Computed values

compound  symmetry  case  method  remark  largest on-site spin moment [μ_B]  experiment
rutile MnO2(100)  -  film thickness 4.5 Å  GGA-PBE  not the ground state  2.424  -
MnZnS2  P3m1  (11-20) surface, 5.8 Å film  GGA-PBEsol  not the ground state  4.165  -
Hf3O8Zr  Pmm2  Y_Hf (site 2 of 2), sublattice concentration 1/6  r2SCAN meta-GGA  -  0.082  -
VSn3O8  Immm  -  LAK  -  1.013  -
Fe2MnO4  I4_1/amd  -  GGA-PBE  -  3.767  Fe2MnO4 (spinel, Fd-3m): ordered moment 4.6 μB (for Mn, 4.2 K, tetrahedral A-site average, about 81% Mn, rest Fe, neutron diffraction)
CdCl2-type Cl2Ni  R-3m  -4.5% biaxial strain in the (0001) plane  DFT-LDA  -  1.388  unstrained Cl2Ni (R-3m): ordered moment 2.11 μB (for Ni)
spinel CdCr2S4  Fd-3m  -  GGA-PBEsol  -  2.688  ordered moment 3 μB (normal cubic spinel, single crystal, for Cr, 2 K, SQUID magnetometry)
Cr2GeSe6Si  -  sheet  HSE06 hybrid DFT  -  3.266  -
I6K2Re  Fm-3m  -  HSE06 hybrid DFT  -  2.716  -
Al6CoNiRu4  Cmmm  -  GGA-PBEsol  -  0.292  -
MgO6Si2Zn  R3  Ga_Zn, sublattice concentration 1/4  GGA-PBEsol  doubtful  0.393  -
CrF2(010)  P2_1/c  film thickness 9.3 Å  HSE06 hybrid DFT  -  3.765  -
spherocobaltite (CCoO3)  -  -  SCAN  -  2.708  -
ClHf8S11Se4  P3m1  -  rVV10  doubtful  0.052  -
CrOCl  Pmmn  -  rev-vdW-DF2  -  2.832  -
BeP2Si  R3m  v_Be×, 52-atom supercell  mBJ  -  0.000  -
AlN2Sc  P4/mmm  v_Sc×, 64-atom supercell  r²SCAN+rVV10  -  0.487  -
ClOV  Pmmn  +1.5% biaxial strain in the (001) plane  DFT-LDA  doubtful: it relaxed to a cell whose proportions differ from the given one's by over 8%  2.088  unstrained ClOV (orthorhombic, Pmmn): ordered moment 1.48 μB (for V, 4 K)
PrYH6  P4/mmm  -  GGA-PBE  -  1.937  -
wurtzite BrLi  P6_3mc  v_Li×, 36-atom supercell  r2SCAN meta-GGA  -  0.146  -
Cr2SbTe  P-6m2  (11-20) surface, 8.0 Å film  HSEsol  -  3.777  -
MnO6V2  C2/m  -  DFT-LDA  -  4.360  -
Na3Cl2I  P-3m1  S substituting for I, 1 in 4  RPBE+D3  -  0.433  -
BaO6SrTi2  Cm  P_O (site 3 of 4), with 16.7% phosphorus  r²SCANh  -  0.375  -